formula	space group	system	functional	remark	volume per atom [A^3/atom]	experimental value
luzonite-type In0.25Ga0.75As	-	-	PBE+D3	-	24.6	-
Al3PAs2	Imm2	-	PET-OMat-S (machine-learned potential)	-	22.6	-
HfZrTiGeO8	I-4	-	PBEsol	-	10.5	-
ScCuOSe	Pmm2	-	PBE	-	16.4	-
ordered FeNi2Ge0.5Si0.5	P4/mmm	-	LDA	-	10.6	-
B2NP	R3m	-1.6% biaxial strain in the (0001) plane	LDA	-	8.3	-
Sn2CSe6	C222	at 3 GPa	PBEsol	-	29.8	-
Sc2Fe2Sn	P4/mbm	-	PBE	-	17.9	-
4H-SnS2	-	-0.8% biaxial strain in the (0001) plane	PBE+D3	-	23.1	-
Ba2ZrTiO6	P4mm	-1% biaxial strain in the (110) plane	PET-OMAD-S (machine-learned potential)	-	13.5	-
SbNbSe4	P-6m2	-	PBE+D3(BJ)	-	22.8	-
TaVO5	Pm	at 1.5 GPa	PET-OMat-S (machine-learned potential)	-	12.8	TaVO5 (Pnma) at ambient pressure: volume = 16.19 Å³/atom (diffraction)
ordered ZnSe0.5Te0.5	P2	-1.2% biaxial strain in the (100) plane	Stillinger-Weber (force field)	doubtful: it relaxed to a cell whose proportions differ from the given one's by over 8%	24.1	-
PbZnS2	P3m1	-	r2SCAN+rVV10	-	25.7	-
Ba3HfTi2O9	P4mm	-	PBE	-	13.7	-
Eu3STe2	P-3m1	-	PBE	doubtful	31.3	-